DFT results

Formula	Space group	Case	Functional	Remark	Result	observed
Sn2P2S6	Pc	on the r2SCAN structure	G0W0 from HSE06	-	calculated direct gap E_g^dir 3.51 eV	-
Na2WO4	Fd-3m	-	r²SCAN0	of the electrons alone, at long wavelengths	index of refraction (n) 1.62; optical anisotropy Δn 0.000	refractive index 1.679 (powder, at 589 nm, grain immersion)